Simulation summary

| Formula | Space group | Case | Method | Remark | Result | lab value |
|---|---|---|---|---|---|---|
| ordered Mg<sub>0.25</sub>Cd<sub>0.75</sub>S | P-43m, #215 | -1.6% (001) biaxial strain | PBEsol | - | volume 24 Å3/atom | - |
| ordered Zn<sub>0.5</sub>Hg<sub>0.5</sub>O | C2/c, #15 | -1.5% (001) biaxial strain | DD-PBE0 | - | calculated E<sub>g</sub> (direct) 2.251 eV | - |
| Nb<sub>2</sub>Ta | C2/m, #12 | - | MACE-MPA-0 (machine-learned potential) | - | volume 18 Å3/atom | - |
| Zn<sub>4</sub>Hg<sub>2</sub>Se<sub>4</sub>TeS | Cm, #8 | - | PET-MAD-S 1.6 (machine-learned potential) | - | volume 25 Å3/atom | - |
| BiGaO<sub>3</sub> | R-3, #148 | - | rVV10 | doubtful: it relaxed to a cell whose proportions differ from the given one's by over 8% | volume 15 Å3/atom | - |
| Cu<sub>2</sub>NiPt | P4/mmm, #123 | - | HSE06 | - | calculated E<sub>g</sub> 0.0 eV | - |
| GdCuO<sub>2</sub> | R-3m, #166 | - | r²SCAN | - | net spin moment 1.8 Bohr magnetons per atom | - |
| ordered Ba<sub>0.5</sub>Sr<sub>0.25</sub>Ca<sub>0.25</sub>S | P2/m, #10 | under uniaxial strain of +2.25% in the [100] direction, other dimensions fixed | LDA (VWN) | - | calculated E<sub>g</sub> (direct) 2.037 eV | - |
| MgCu<sub>4</sub>Sn | F-43m, #216 | +2% (001) biaxial strain | AM05 | - | density of electronic states g(E) within roughly 0.2 eV on either side of the Fermi level 0.160 states/eV per atom | - |
| NaIn3P2Te2 | P-4m2 | - | LDA | - | wavenumber of the lowest-lying optical phonon at the Brillouin zone centre (negative if imaginary) 13.06 cm-1 | - |
| CaTi2Ir2 | I4/mmm | - | HSE06 | without LO-TO splitting | ω<sub>max</sub>(Γ) 306 cm-1 | - |
| NaAuP<sub>2</sub> | Cm, #8 | - | AM05 | - | enthalpy of formation -0.3 eV per atom | - |
| Ti<sub>2</sub>Pt<sub>2</sub>GePb | R3m, #160 | - | LDA | doubtful | total (electronic + ionic) dielectric constant 27 | - |
| Sc3Os3Ge2Si | P-62m | - | PBEsol | - | wavenumber of the lowest-lying optical phonon at the Brillouin zone centre (negative if imaginary) 127.5 cm-1; phonon-limited basal-plane resistivity at 300 K 336.7 μΩ cm; phonon-limited resistivity along the c axis at 300 K 46.70 μΩ cm; electron-phonon coupling constant λ 0.460; electron mean free path at 300 K 3.231 nm | - |
| MnCuZn<sub>6</sub> | P4/mmm, #123 | -2% (001) biaxial strain | HSE06 | without LO-TO splitting | ω<sub>max</sub>(Γ) 210 cm-1 | - |
| In2Al3GaAs4Sb2 | Cm | - | LDA | - | ΔE<sub>mix</sub> vs. Cm InGa<sub>2</sub>As<sub>2</sub>Sb and Cm InAl<sub>2</sub>As<sub>2</sub>Sb 1.590 meV per atom | - |
| ordered Ba<sub>0.25</sub>Sr<sub>0.75</sub>O | Pm-3m, #221 | +1% (001) biaxial strain | PBEsol | - | wavenumber of the lowest-lying optical phonon at the Brillouin zone centre (negative if imaginary) 71.88 cm-1 | - |
| PdSe | P4<sub>2</sub>/mmc, #131 | - | vdW-DF3-opt1 | - | volume 22 Å3/atom | PdSe (P42/mbc): volume = 19.50 Å³/atom (153 K, diffraction) |
| BaSrCuGa | R3m | - | PET-MAD-S 1.6 (machine-learned potential) | - | C44 2.90 GPa; VRH Poisson's ratio 0.308; aggregate compressional wave velocity V<sub>P</sub> 2.541 km/s; polycrystalline shear wave velocity 1.338 km/s; θ<sub>D</sub> from the mean sound velocity 135.8 K | - |
| ordered In<sub>0.4</sub>Ga<sub>0.6</sub>As | I-4m2, #119 | - | SevenNet-l3i5 (machine-learned potential) | - | wavenumber of the lowest-lying optical phonon at the Brillouin zone centre (negative if imaginary) 45.83 cm-1 | - |
| PtIr<sub>2</sub>Cu | P4/mmm, #123 | - | PBEsol | - | bulk modulus K 291 GPa | - |
| ordered AlSb<sub>0.75</sub>As<sub>0.25</sub> | P-43m, #215 | - | HSE06 | doubtful: it includes the strain energy of another functional's geometry | ΔE<sub>mix</sub> vs. F-43m AlAs and F-43m AlSb 25.53 meV per atom | - |
| ScZrRuCo | P4mm | -1.2% biaxial strain in the (100) plane | r²SCAN | - | c-axis lattice parameter 6.232 Å; ρ 7.725 g/cm³; nearest-neighbor distance averaged over all atoms 2.731 Å; shortest center-to-vertex distance in the Co coordination polyhedron 2.710 Å; maximum first-shell bond length around cobalt 3.226 Å; out-of-plane strain ε<sub>⊥</sub> for the (100) orientation 0.685 % | - |
| PdPt<sub>2</sub>Sn<sub>4</sub> | Cm, #8 | - | AM05 | doubtful: it includes the strain energy of another functional's geometry | ΔE<sub>mix</sub> vs. C2/m Pd<sub>3</sub>Sn<sub>4</sub> and C2/m Pt<sub>3</sub>Sn<sub>4</sub> -12.37 meV per atom | - |
| LaLuZrGa<sub>2</sub> | I-4m2, #119 | at 2 GPa | AM05 | - | density of electronic states g(E) within roughly 0.2 eV on either side of the Fermi level 0.997 states/eV per atom | - |
| LiInS<sub>2</sub> | I4/mcm, #140 | - | AM05 | - | volume 20 Å3/atom | LiInS2 (Pna21): volume = 22.43 Å³/atom (diffraction) |
| CsLiPtF<sub>6</sub> | P312, #149 | - | HSE06 | - | calculated E<sub>g</sub> (direct) 4.996 eV | - |
| ZnHg<sub>2</sub>S<sub>3</sub> | Cc, #9 | - | PET-OMat-S (machine-learned potential) | - | enthalpy of formation -0.3 eV per atom | - |
| Hf<sub>4</sub>PtZn | Cmmm, #65 | - | MACE-MPA-0 (machine-learned potential) | - | polycrystalline shear modulus in the Voigt-Reuss-Hill approximation 51.14 GPa; polycrystalline Young's modulus (Hill) 136.3 GPa; VRH Poisson's ratio 0.332; aggregate compressional wave velocity V<sub>P</sub> 3.845 km/s; polycrystalline shear wave velocity 1.927 km/s; θ<sub>D</sub> from the mean sound velocity 238.8 K | - |
| chalcopyrite CuGaTe<sub>2</sub> | I-42d, #122 | -3% [110] uniaxial strain | r²SCAN | - | volume 27 Å3/atom | - |
| K<sub>2</sub>Na<sub>2</sub>SiO<sub>4</sub> | C2/m, #12 | - | GW (G0W0@r²SCAN) | - | calculated E<sub>g</sub> (direct) 2.002 eV | - |
| SrCuTeF | P4/nmm | +2.4% uniaxial strain along [100] | r²SCANh | - | calculated E<sub>g</sub> 2.3 eV | - |